evGW@r2SCAN predicts that Ba2ZrGeO6 in P4/mmm (on the lattice of Ba2ZrSnO6) has a calculated lowest direct bandgap of 3.517 eV. r2SCAN gives davemaoite (calcium metasilicate) in Pm-3m (uniaxial strain ε = +1% along [001]) a calculated lowest direct bandgap of 5.888 eV. HSE06 gives PbMg4Se5 in Imm2 a calculated lowest direct bandgap of 2.442 eV. HSE06+D3(BJ) gives WSSe in R3m a calculated lowest direct bandgap of 2.208 eV. Experiment gives WSSe (alloy, P63/mmc) an optical gap of 1.77 eV (1 layer, micro-photoluminescence peak). DD-RSH-CAM gives CdC2N2Se2 in C2/c a calculated lowest direct bandgap of 4.652 eV. r2SCAN gives LiO (lithium peroxide) in P-62m (uniaxial strain ε = +2% along [1-100]) a calculated lowest direct bandgap of 3.426 eV. Measurements on unstrained LiO (P63/mmc) find an optical gap of 3.0 eV (powder, 295 K, UV/Vis diffuse reflectance). LDA gives BaMgZrSe4 in P4/nbm (+0.8% biaxial strain in the (001) plane) a calculated lowest direct bandgap of 2.351 eV. HSE06 predicts that Mg3Y2O6 in R3m has a calculated lowest direct bandgap of 3.697 eV. DD-r2SCANH predicts that CoIr3Sb4Te4 in R3 has a calculated lowest direct bandgap of 1.273 eV. DD-RSH-CAM predicts that CdSiS3 in R-3 (in the ZnSiS3 lattice) has a calculated lowest direct bandgap of 2.583 eV. LDA+U gives ordered ZnS0.75Te0.25 in R3m a calculated lowest direct bandgap of 0.503 eV. MVS gives 3R-silver aluminate (+0.5% equibiaxial strain in (0001)) a calculated lowest direct bandgap of 3.536 eV. HSE06 predicts that LiVO2 in P63/mmc (in the LiNbO2 lattice) has a calculated lowest direct bandgap of 1.249 eV. B3PW91 gives SnSi5 in Imm2 a calculated lowest direct bandgap of 1.611 eV. PBE0 predicts that ordered AlP0.4As0.6 in I-4m2 (+2% (110) biaxial strain, out-of-plane dimension fixed) has a calculated lowest direct bandgap of 2.928 eV. HSE06 predicts that AuAlS2 in I-42d has a calculated lowest direct bandgap of 1.910 eV.